When SrMnAsBi (space group I4/mmm) is calculated with PET-OMat-S (machine-learned potential), the atomic volume is 27.1 Å3/atom. As measured, ZnS (P63mc) has a volume of 19.81 Å³/atom (diffraction). When wurtzite zinc sulfide (space group P63mc) is calculated with Stillinger-Weber (force field), the atomic volume is 19.8 Å3/atom. We ran MACE-MPA-0 (machine-learned potential) on tetragonal MnCo4Ni3 (space group P-4m2) and found that its atomic volume is 11.2 Å3/atom. We ran DFT-PBEsol on monoclinic Hf2CuAl3 (space group Cm) ((001) biaxial strain, ε = -3%) and found that its atomic volume is 16.0 Å3/atom. When monoclinic In2GeSiO7 (space group Cm) is calculated with PET-OMAD-S (machine-learned potential), the atomic volume is 12.5 Å3/atom. When monoclinic ordered W0.25Mo0.75 (space group P2/m) ((001) biaxial strain, ε = -0.75%) is calculated with SevenNet-l3i5 (machine-learned potential), the atomic volume is 15.9 Å3/atom. We ran DFT-PBEsol on rhombohedral CdCu4S5 (space group R3m) and found that its atomic volume is 18.2 Å3/atom. As measured, unstrained SiO2 (P3221) has a volume of 12.55 Å³/atom (diffraction). When α-quartz silica (space group P3221) ((0001) biaxial strain, ε = +2.4%) is calculated with PET-OMAD-S+D3(BJ) (machine-learned potential), the atomic volume is 12.9 Å3/atom.